At the rigid-ion Morse (force field) level, m-ZrO$_2$ ((010) in-plane biaxial strain of -0.8%) shows a volume per atom of 11.7 Å^3/atom. In the lab, unstrained ZrO2 (P21/c) shows a volume of 11.74 Å³/atom (diffraction).
According to DFT (LDA), B2 NiAl (Pm$\bar{3}$m, cubic) has a volume per atom of 11.4 Å^3/atom. Experiment gives NiAl (Pm-3m) a volume of 11.96 Å³/atom (diffraction).
According to CHGNet 0.3.0 (machine-learned potential), matlockite-type BaFI (P4/nmm, tetragonal) has a volume per atom of 30.7 Å^3/atom. As measured, BaFI (P4/nmm) has a volume of 28.74 Å³/atom (diffraction).
According to DFT-PBEsol, CdIn$_2$GeO$_6$ (P$\bar{6}$m2, hexagonal) (at 7.5 gigapascals) has a volume per atom of 12.3 Å^3/atom.
At the DFT-r2SCAN level, Hf3C2 (P63/mmc) shows a volume per atom of 15.1 Å^3/atom.
According to PET-MAD-S 1.6 (machine-learned potential), BVO$_4$ (I$\bar{4}$, tetragonal) (-0.8% uniaxial deformation along [110]) has a volume per atom of 13.4 Å^3/atom.
At the WC level, K$_3$Cl$_2$Br (Immm, orthorhombic) shows a volume per atom of 32.5 Å^3/atom.
According to GFN1-xTB (tight binding), In2GaAl2P5 (Cm) (-3% biaxial strain in the (001) plane) has a volume per atom of 22.6 Å^3/atom.
At the PET-OMAD-S (machine-learned potential) level, wurtzite GaN (P63mc) shows a volume per atom of 11.4 Å^3/atom. Experiment gives it a volume of 11.52 Å³/atom (diffraction).
At the MACE-MPA-0+D3(BJ) (machine-learned potential) level, Hf$_2$ZrSSe$_5$ (P3m1, trigonal) shows a volume per atom of 23.8 Å^3/atom.
At the DFT-PBEsol level, In$_4$PSb$_3$ (P$\bar{4}$m2, tetragonal) shows a volume per atom of 32.2 Å^3/atom.
At the DFT-PBEsol level, Nb$_4$AlC$_3$ MAX phase (at 8 gigapascals) shows a volume per atom of 12.3 Å^3/atom.
According to MACE-MPA-0 (machine-learned potential), RuNiAl$_2$ (Fm$\bar{3}$m, cubic) has a volume per atom of 12.8 Å^3/atom.
At the DFT-PBEsol level, SrCaZrVO$_6$ (Pmmm, orthorhombic) shows a volume per atom of 12.4 Å^3/atom.
At the DFT-PBEsol level, MgHgZnTe$_3$ (Pm, monoclinic) shows a volume per atom of 31.8 Å^3/atom.
At the GFN1-xTB (tight binding) level, Bi$_3$Se$_4$ (R$\bar{3}$m, rhombohedral) shows a volume per atom of 25.8 Å^3/atom. As measured, Bi3Se4 (R-3m) has a volume of 29.67 Å³/atom (diffraction).